First-principles data

TaFeAs (P-62m, #189) by PET-OMat-S (machine-learned potential) -> bulk elastic modulus 202 GPa
CdI2-type SiS<sub>2</sub> by PBEsol+D3(BJ) -> C<sub>33</sub> 54.38 GPa, C<sub>44</sub> 19.09 GPa, Poisson's ratio (Hill) 0.203
CrOs3 (Pmmn) by HISS -> bulk elastic modulus 437 GPa
AlGaN<sub>2</sub> (P3m1, #156), -1.2% uniaxial strain along [11-20] by r2SCAN -> conduction-band effective mass 0.26 m_0
Cs<sub>3</sub>RbSe<sub>2</sub> (P-4m2, #115) by HSE06 -> formation enthalpy -1.16 eV per atom
Zr<sub>2</sub>TiS<sub>4</sub>Se<sub>2</sub> (P3m1, #156), +3% uniaxial strain along [11-20] by N12-SX -> theoretical E<sub>gap</sub> 0.70 eV
Mn4CuC2As (P-6m2) by HSE06 (remark: doubtful; without LO-TO splitting) -> highest Γ-point phonon frequency 514 cm^-1
BaCdZn<sub>2</sub> (R3m, #160) by r2SCAN+SOC -> density of states N(E) averaged over approximately E<sub>F</sub> ± 0.2 eV 0.700 states/eV per atom, average Fermi velocity 4.367 10⁵ m/s
C<sub>8</sub>H<sub>26</sub>Al<sub>2</sub>N<sub>4</sub> (P-1, #2), at 6 GPa by r2SCAN+D3(BJ) -> conduction-band effective mass 1.37 m_0
MgZnSe<sub>2</sub> (P3m1, #156), +4.5% uniaxial strain along [0001] by r2SCAN -> mean strain normal to the load axis -1.081 %
PdRuSi<sub>2</sub> (P4mm, #99) by LDA -> density of states N(E) averaged over approximately E<sub>F</sub> ± 0.2 eV 0.550 states/eV per atom, average Fermi velocity 2.572 10⁵ m/s
SrCaNi<sub>2</sub>Al<sub>6</sub> (Amm2, #38) by PET-OMat-S (machine-learned potential) -> lowest zone-centre optic mode frequency (negative when imaginary) 93.37 cm^-1
Fe4SiGe3 (Cm), spins ferromagnetic by rMS-RPBEl -> net spin moment 0.70 Bohr magnetons per atom
SrHfSb<sub>2</sub>O<sub>8</sub> (P-3, #147), on the lattice of SrHfP2O8 by LDA -> theoretical E<sub>gap</sub> 2.16 eV
Pb2FeH6 (Fm-3m) by PET-OMat-S (machine-learned potential) -> modulus of rigidity (Hill average) 7.56 GPa, Young's modulus E in the Hill approximation 21.63 GPa, C<sub>11</sub> 80.56 GPa, C<sub>12</sub> 37.65 GPa, C<sub>44</sub> 3.08 GPa, Poisson's ratio (Hill) 0.431
B8 BaO, -1.6% biaxial strain in the (11-20) plane by evGW0@r2SCAN -> strong optical absorption onset E<sub>onset</sub> at 10 μm⁻¹ 5.082 eV, R(589 nm) 11.57 %, RI at 589 nm 2.031, extinction coefficient κ (λ = 589 nm) 0.000, RI at 193 nm 2.437, extinction coefficient κ (λ = 193 nm) 0.902; vs experiment: unstrained BaO (Fm-3m): refractive index = 1.9 (at 589 nm)
NbN (Fm-3m, #225), on the lattice of HfN by PBEsol -> Poisson's ratio (Hill) 0.303, speed of sound (longitudinal, polycrystalline) 6.956 km/s, shear sound speed (polycrystalline) 3.697 km/s, Debye temperature from elastic constants 547.8 K; vs experiment: unstrained NbN (Fm-3m): Poisson's ratio = 0.26 (sound velocity), Debye temperature = 363 K (calorimetric, heat capacity); unstrained NbN (hexagonal epsilon-NbN, P63/mmc): longitudinal speed of sound = 8.77 km/s (ceramic, 300 K, ultrasonic interferometry), transverse speed of sound = 4.91 km/s (ceramic, 300 K, ultrasonic interferometry)
RhCo<sub>2</sub>Ir<sub>2</sub>Al<sub>5</sub> (P4/mmm, #123) by r2SCAN+SOC -> net spin moment 0.07 Bohr magnetons per atom
Mg<sub>3</sub>AuAg<sub>2</sub> (P4/mmm, #123) by PBEsol (remark: without LO-TO splitting) -> highest Γ-point phonon frequency 270 cm^-1
Hf<sub>3</sub>ZrBi<sub>2</sub>P<sub>2</sub> (P3m1, #156) by r2SCAN -> formation enthalpy -0.97 eV per atom
Ag<sub>2</sub>CdPbO<sub>4</sub> (P2/m, #10), on the lattice of Na2CdPbO4 by PBEsol -> density of states N(E) averaged over approximately E<sub>F</sub> ± 0.2 eV 0.295 states/eV per atom
Sn<sub>2</sub>Pb<sub>2</sub>GeSTe<sub>4</sub> (Imm2, #44), -0.5% biaxial strain in the (001) plane by PBEsol -> theoretical lowest direct bandgap 0.548 eV
Zr<sub>2</sub>FeSi<sub>2</sub> (C2/m, #12), -1.5% uniaxial strain along [001] by MS0 -> density of states N(E) averaged over approximately E<sub>F</sub> ± 0.2 eV 0.428 states/eV per atom
CuIn<sub>3</sub> (P6<sub>3</sub>/mmc, #194) by r2SCAN -> density of states N(E) averaged over approximately E<sub>F</sub> ± 0.2 eV 0.375 states/eV per atom, total energy with respect to the P3m1 structure 54.16 meV/atom